First-principles data

When unstrained NiAl (Pm-3m) is measured, the bulk modulus is 158 GPa. Calculations on NiAl in Pm-3m (on the lattice of PdAl) with PET-OMat-S (machine-learned potential) yield a bulk modulus K of 61 GPa.

With MACE-MPA-0 (machine-learned potential), we obtain for AgCu$_{3}$OS in R3m (remark: doubtful: it relaxed to a cell whose proportions differ from the given one's by over 8%) a bulk modulus K of 45 GPa.

With PET-OMat-S (machine-learned potential), we obtain for cubic Mn3Ga in Fm-3m (remark: not the ground state) a bulk modulus K of 149 GPa.

With MACE-MPA-0 (machine-learned potential), we obtain for Tm4MgHgS8 in F-43m a bulk modulus K of 63 GPa.

Calculations on HfVN2 in P4/mmm with MACE-MPA-0 (machine-learned potential) (remark: not the ground state) yield a bulk modulus K of 239 GPa.

With MACE-MPA-0 (machine-learned potential), we obtain for Co$_{5}$Pd$_{2}$ in C2/m a bulk modulus K of 184 GPa.

Experiment gives WN (P-6m2) a bulk modulus of 342 GPa (powder, hydrostatic volume compression). Calculations on WN in P63mc with PET-MAD-S 1.6 (machine-learned potential) yield a bulk modulus K of 262 GPa.

With DFT (r2SCAN), we obtain for InGaAlP$_{3}$ in Cm a bulk modulus K of 82 GPa.

With SevenNet-l3i5 (machine-learned potential), we obtain for ZrMoSi$_{4}$ in P2 a bulk modulus K of 156 GPa.

Calculations on Pd$_{2}$Pt$_{3}$Ni$_{3}$ in Pmmm with MACE-MPA-0 (machine-learned potential) yield a bulk modulus K of 204 GPa.

Experimentally, unstrained TiCo (Pm-3m) has a bulk modulus of 154 GPa. With DFT-PBEsol, we obtain for TiCo in Pm-3m (in the TiOs lattice) a bulk modulus K of 103 GPa.

Calculations on Sn$_{3}$Ge$_{2}$Si in Cm with PET-MAD-S 1.6 (machine-learned potential) yield a bulk modulus K of 51 GPa.